compound, space group, case, functional, remark, result, lab value
rhombohedral PbZnS₂, "R3m, #160", -, GGA-PBEsol, -, directional harmonic mean hole mass ⟨1/mh*⟩⁻¹ 0.586 m0, -
As₄P₃I₃, -, "free-standing 2D crystal, in-plane εxx = εyy = +4%", PBEsol+D3, doubtful, electron affinity 5.2 eV, -
monoclinic K₂FeTe₂O₆, "C2/m, #12", -, r²SCAN, -, net spin moment 0.0 μB/atom, -
orthorhombic InBr, "Cmcm, #63", -, r²SCAN+rVV10, -, calculated band-gap energy 1.0 eV, "band gap 2.13 eV (an indirect exciton gap, at 2 K, by wavelength-modulated absorption, on a single crystal)"